Computed values

Ba2YTaO6 (I4/m), (100) surface, 8.9 Å film / GGA-PBEsol / ionization potential (IP) 5.6 eV
Sr2CaO3 (P-3m1) / GGA-PBEsol / E_f -2.9 eV per atom
AgHS (Aem2), sheet, 2 layers / r2SCAN+D3(BJ) / thickness between the outermost atoms 10.21 Å / mean interlayer spacing ⟨d⟩ 5.893 Å
AlB₂P₂As (C2) / PET-MAD-S 1.6 (machine-learned potential) / lowest optical phonon frequency at Γ (imaginary shown as negative) 145.8 1/cm
Ge2SeTe (R3m) / GGA-PBEsol / cell volume per atom 24 Å3/atom
Au₃In₃S₃TeSe₂ (Cm) / r²SCAN (remark: doubtful: this method may have relaxed the cell to another structure than the given one) / cell volume per atom 28 Å3/atom
HfWTi₂O₈ (100) (Cmmm), 9.9 Å film / r²SCAN (remark: doubtful: the cells may differ in a second way, such as a distortion that only some of them made, so their differences needn't come from the stated change) / N(E) within ~0.2 eV of EF 0.373 states/eV per atom
LiBa₃Ta₂O₉ (P3̄m1), Nb incorporated on the Ta sublattice (Nb_{Ta}), 1 in 6 / r²SCAN (remark: doubtful) / ΔE_sub 0.7 eV
Ga2BN2P (Imm2) / r²SCAN / calculated bandgap 1.6 eV
Pd₃Se₂ (R3), S incorporated on the Se sublattice (S_{Se}), 1 in 14 / optB88-vdW / N(E) within ~0.4 eV of EF 0.400 states/eV per atom
Heusler MnCo₂Si (Fm3̄m) / r²SCAN / magnetization M 1.3 μB per atom [expt.: saturation moment per atom = 1.27 μB]
GeS (P3m1), 2D sheet, 1 layer / r2SCAN+rVV10 (remark: doubtful) / ionization potential (IP) 6.7 eV [expt.: GeS (orthorhombic layered, Pnma): ionisation energy = 5.74 eV (XPS)]
PdZn₃ (C2/m), neutral N at an interstitial site (Nᵢ), 32-atom cell / GGA-PBEsol / N(E) within ~0.4 eV of EF 0.269 states/eV per atom
Hf₂PSe₂ (R3̄m) / r2SCAN+D3(BJ) / E_f -1.5 eV per atom
TiCu₂ (P6/mmm), Nb incorporated on the Ti sublattice (Nb_{Ti}), 1 in 9 / LDA (remark: doubtful: it includes the strain energy of another functional's geometry) / ΔE_sub 0.2 eV
ordered PbS₀.₄Se₀.₆ (010) (Immm), 12.1 Å film / HSE / mean nearest-neighbour distance 2.787 Å / slab thickness d between the centres of the outermost atoms 9.306 Å / minimum interatomic distance 2.695 Å
Ca2AlSi (Amm2) / LDA (remark: without LO-TO splitting) / top zone-centre optical mode 354 1/cm
NiTa₂S₆, neutral vacant S site (Va_{S}) (next to 1 Ni and 2 Ta) in a sheet, 27-atom cell / SOGGA / N(E) within ~0.4 eV of EF 0.273 states/eV per atom
LaMnF₅ (C2/c) / HSE (remark: not the ground state) / lattice parameter a 9.516 Å / b 6.988 Å / lattice parameter c 8.059 Å
PtPd₅GeSi₂ (010) (Amm2), 11.2 Å film / r²SCAN / mean nearest-neighbour distance 2.399 Å / slab thickness d between the centres of the outermost atoms 9.565 Å / minimum interatomic distance 2.324 Å
MgZrO3 (R-3), (0001) surface, 9.4 Å film / EV93 / conduction band minimum below the vacuum level 1.3 eV
Cd3ZnSe4 (Pm), neutral Cd vacancy (site 3 of 3), 32-atom cell, from the pure elements / r²SCAN / formation energy 3.8 eV
Pd₄Au (Immm) / HSE / N(E) within ~0.4 eV of EF 1.079 states/eV per atom
Mg₂LaZn₄ (100) (I4/mmm), 6.9 Å film / HSE / calculated bandgap 0.0 eV